Computed values

- Cs2AuBr (Cmcm): PET-MAD-S 1.6 (machine-learned potential) (remark: without LO-TO splitting) highest phonon wavenumber at q = 0 (without LO–TO splitting) 93 1/cm
- BeCdGe$_{2}$As$_{4}$ (No. 82): DFT-PBEsol (remark: without LO-TO splitting) highest phonon wavenumber at q = 0 (without LO–TO splitting) 482 1/cm
- Ru$_{2}$GaGe (No. 225): DFT-HSE06 (remark: without LO-TO splitting) highest phonon wavenumber at q = 0 (without LO–TO splitting) 227 1/cm
- Pt$_{2}$Pd$_{3}$ (No. 139), +0.5% biaxial strain parallel to (110): EAM (force field) (remark: without LO-TO splitting) highest phonon wavenumber at q = 0 (without LO–TO splitting) 194 1/cm
- 3R-niobium diselenide (No. 160), -1.5% [11$\bar{2}$0] uniaxial strain, lateral dimensions fixed: rVV10 (remark: without LO-TO splitting) highest phonon wavenumber at q = 0 (without LO–TO splitting) 269 1/cm
- Zr$_{2}$S (No. 194): HSEsol (remark: without LO-TO splitting) highest phonon wavenumber at q = 0 (without LO–TO splitting) 341 1/cm
- TlHBr (No. 71): PET-MAD-S 1.6 (machine-learned potential) (remark: without LO-TO splitting) highest phonon wavenumber at q = 0 (without LO–TO splitting) 4419 1/cm
- kagome iron germanide, -1.5% biaxial strain parallel to (10$\bar{1}$0): MACE-MPA-0 (machine-learned potential) (remark: without LO-TO splitting) highest phonon wavenumber at q = 0 (without LO–TO splitting) 339 1/cm; vs observed: unstrained FeGe (cubic B20, P213): highest zone-centre phonon = 290 cm⁻¹ (single crystal, far-infrared reflectivity)